Simulation summary

rhombohedral CrBr₃ was studied in HSEsol, where its maximum spin magnetic moment on a single atom equals 3.114 μB. Experimentally, it has an ordered moment of 2.83 μB (rhombohedral BiI3 type, for Cr, polarized neutron diffraction).

V₂TaNbO₈ (Pmm2, #25) was studied in HSE03, where its maximum spin magnetic moment on a single atom equals 1.779 μB.

Within DFT (PBEsol), the (100) face of FeAlF₅ (Immm, #71) (9.0-Å-thick slab) is found to have a maximum spin magnetic moment on a single atom of 3.334 μB.

A neutral nitrogen vacancy defect (site 3 of 8) in SnGe₃Si₂N₈ (Pm, #6) (42-atom supercell) was studied in r2SCAN meta-GGA, where its maximum spin magnetic moment on a single atom equals 0.065 μB.

Within r2SCAN meta-GGA, Na2MnCl4 (Pbam) is found to have a maximum spin magnetic moment on a single atom of 4.445 μB.

Within DFT (PBE), an oxygen substitutional on fluorine (site 2 of 3) in Li₆F₅Cl (P2/m, #10) (substituted fraction x = 1/10) is found to have a maximum spin magnetic moment on a single atom of 0.563 μB.

A neutral S-on-Pb antisite in galena (PbS) (Fm-3m) (32-atom cell) was studied in DFT (PBEsol), where its maximum spin magnetic moment on a single atom equals 0.390 μB.

Within mBJ, HfVO₄ (Pmn2₁, #31) is found to have a maximum spin magnetic moment on a single atom of 0.920 μB.

MnV₂O₆ (C2/m, #12) was studied in DFT (PBEsol), where its maximum spin magnetic moment on a single atom equals 3.640 μB.

A neutral magnesium vacancy defect in orthorhombic MgSiN₂ (Pna2₁, #33) (32-atom supercell) was studied in r2SCAN meta-GGA (remark: doubtful), where its maximum spin magnetic moment on a single atom equals 0.474 μB.

Within SCAN, the (11-20) surface of CuCrS2 (R3m) (6.9 Å film) is found to have a maximum spin magnetic moment on a single atom of 2.955 μB.

EuS (Fm-3m, #225) was studied in HSE03, where its maximum spin magnetic moment on a single atom equals 6.681 μB.

Within DFT (PBEsol), a tantalum substitutional on hafnium in HfO₂ (P4₂/nmc, #137) ((001)-oriented, in-plane biaxial strain of -2%, 1 of 8 sites doped) (remark: doubtful) is found to have a maximum spin magnetic moment on a single atom of 0.368 μB.

Within DFT (PBEsol), the (100) face of Fe₂Ni₃ (C2/m, #12) (3.6-Å-thick slab) is found to have a maximum spin magnetic moment on a single atom of 2.874 μB.

Within DFT (PBEsol), MnZnTe₂ (P-4m2, #115) is found to have a maximum spin magnetic moment on a single atom of 3.893 μB.

A thin film exposing the (001) face of Zr₂Ag (roughly 12 Å in thickness, outermost Zr sites occupied by Ti) was studied in optB86b-vdW, where its maximum spin magnetic moment on a single atom equals 1.236 μB.

Within PBEsol0, a gallium substitutional on tin in 1T-SnSe₂ (substituted fraction x = 1/9) is found to have a maximum spin magnetic moment on a single atom of 0.057 μB.

Within PBE+D3(BJ), a neutral indium vacancy defect (site 1 of 3) in In₃AlPAs₃ (P3m1, #156) (32-atom supercell) is found to have a maximum spin magnetic moment on a single atom of 0.603 μB.

A 2D sheet of TiPS₃ (R-3, #148) (3-layer stack) was studied in optB86b-vdW (remark: doubtful), where its maximum spin magnetic moment on a single atom equals 0.544 μB.

Within HSE06 hybrid DFT, CoZn₃O₄ (Pm, #6) is found to have a maximum spin magnetic moment on a single atom of 2.460 μB.

Within DFT-LDA, the (11-20) surface of AgCrS2 (R3m) (6.9 Å film) is found to have a maximum spin magnetic moment on a single atom of 3.054 μB.

The (111) face of Co₃Au (Pm-3m, #221) (4.2-Å-thick slab) was studied in DFT (PBEsol), where its maximum spin magnetic moment on a single atom equals 1.829 μB.

Li₆CoCl₈ (I4/mmm, #139) was studied in DFT (PBE), where its maximum spin magnetic moment on a single atom equals 2.495 μB.

Within DFT (PBEsol), MnCr₂O₄ (F-43m, #216) is found to have a maximum spin magnetic moment on a single atom of 3.798 μB.

Within HSE06 hybrid DFT, Al₃V₃C₄O₄ (Pm, #6) is found to have a maximum spin magnetic moment on a single atom of 1.298 μB.

Within DFT (PBE), CeGa₂Al₂ (I4/mmm, #139) is found to have a maximum spin magnetic moment on a single atom of 0.598 μB. Measurements on it find an ordered moment of 1.18 μB (ThCr2Si2 type, for Ce, neutron diffraction).

Mo₄GaS₈ (F-43m, #216) was studied in HSE06 hybrid DFT, where its maximum spin magnetic moment on a single atom equals 0.180 μB.

layered Li2MnO3 (C2/m) was studied in DFT-LDA, where its maximum spin magnetic moment on a single atom equals 2.518 μB. Measurements on it find an ordered moment of 2.345 μB (for Mn, 6 K, neutron powder diffraction).

A tellurium substitutional on bromine in Cs₃Rb₃Cl₃IBr₂ (Cmm2, #35) (substituted fraction x = 1/6) was studied in DFT (PBEsol) (remark: doubtful), where its maximum spin magnetic moment on a single atom equals 0.595 μB.

The (11-20) face of NaCoOTe (R3m, #160) (9.8-Å-thick slab) was studied in DFT (PBEsol) (remark: doubtful: the cells may differ in a second way, such as a distortion that only some of them made, so their differences needn't come from the stated change), where its maximum spin magnetic moment on a single atom equals 1.967 μB.

Within PBE+D3(BJ), a potassium substitutional on calcium in Na₂CaOF₂ (P4/mmm, #123) (+1% biaxial strain in the (001) plane (indexed on the ordered cell), 1 in 4) is found to have a maximum spin magnetic moment on a single atom of 0.384 μB.

Within DFT (PBE), Ti₂TaNbO₈ (Immm, #71) is found to have a maximum spin magnetic moment on a single atom of 0.301 μB.